- α-plumbic oxide in Pbcn: HSE06 computed band-gap energy 0.30 eV; vs measured: PbO2 (β, P42/mnm): optical gap 1.7 eV
- HgHfS3 in C2/m: HSE06 computed band-gap energy 1.83 eV
- (NO2F)(ClF5) in Cm: HSE06 computed band-gap energy 5.30 eV
- Bi2HgSe2Cl4 in Pnnm: PBEsol computed band-gap energy 2.27 eV
- NaLiGa2Te4 in C2/c: r2SCAN+rVV10 computed band-gap energy 1.41 eV
- Nb5Pd4P4 in I4/m: r2SCAN+rVV10 computed band-gap energy 0.00 eV
- Mg2Ru(CN)6 in P-31m: r2SCAN+rVV10 computed band-gap energy 4.35 eV
- Li6TiSi2O9 in Cmc2_1: r2SCAN computed band-gap energy 4.11 eV
- AlSnO(BO3) in Pnma: HSE06 computed band-gap energy 3.44 eV; vs measured: band gap 3.73 eV (powder, UV/Vis diffuse reflectance)
- HoCd in Pm-3m: r2SCAN (remark: 4f levels left out) computed band-gap energy 0.00 eV
- Li3PO2S2 in P21: HSE06 computed band-gap energy 4.70 eV
- Na2B2O3(OH)2 in P2/c: an optimally tuned hybrid computed band-gap energy 8.68 eV
- magnesium nitride chloride in R-3m: HSE06 computed band-gap energy 3.71 eV
- Zr2CoRu in Fm-3m: r2SCAN computed band-gap energy 0.00 eV
- Sc5Sn3 in P6_3/mcm: r2SCAN computed band-gap energy 0.00 eV
- KAuPo2 in P4/mbm: HSE06 computed band-gap energy 0.74 eV
- Li2CuP2 in I-4m2: r2SCAN computed band-gap energy 0.00 eV
- Sr3H3I2Br in Pmm2: G0W0 with spin-orbit coupling computed band-gap energy 5.33 eV
- TiO2 in Fd-3m: r2SCAN computed band-gap energy 3.79 eV; vs measured: TiO2 (phase not stated): band gap 3.2 eV (pure)
- Li3InTe2I2 in R-3m: r2SCAN+rVV10 computed band-gap energy 0.52 eV
- ZnIn2SnN4 in Pc: r2SCAN computed band-gap energy 0.25 eV
- TlSbO3 in R-3: optB86b-vdW computed band-gap energy 2.40 eV
- β-hafnium nitride bromide: HSE06 computed band-gap energy 2.78 eV
- RbCaSb in P4/nmm: HSE06 computed band-gap energy 2.15 eV
- RbCdAs3O6 in P3: GW (G0W0 from r2SCAN) computed band-gap energy 4.08 eV
- gallium oxide chloride in Pca2_1: r2SCAN+D4 computed band-gap energy 3.43 eV
- K2TiWO6 in R3m: DD-r2SCANH with spin-orbit coupling computed band-gap energy 3.96 eV
- cubic caesium tin bromide in Pm-3m, start: r²SCAN: GW (G0W0 from r2SCAN) computed band-gap energy 1.19 eV
- CsAgPdCl6 in F-43m: r2SCAN computed band-gap energy 0.31 eV
- Ca2P2Se6 in P21/c: r2SCAN computed band-gap energy 2.61 eV
- Sb2O2BrCl in Pm: r2SCAN computed band-gap energy 2.44 eV
- bismuth tetratitanate in C2/c: DD-r2SCANH with spin-orbit coupling computed band-gap energy 3.99 eV; vs measured: optical gap 3.24 eV (monoclinic, powder, UV-Vis diffuse reflectance)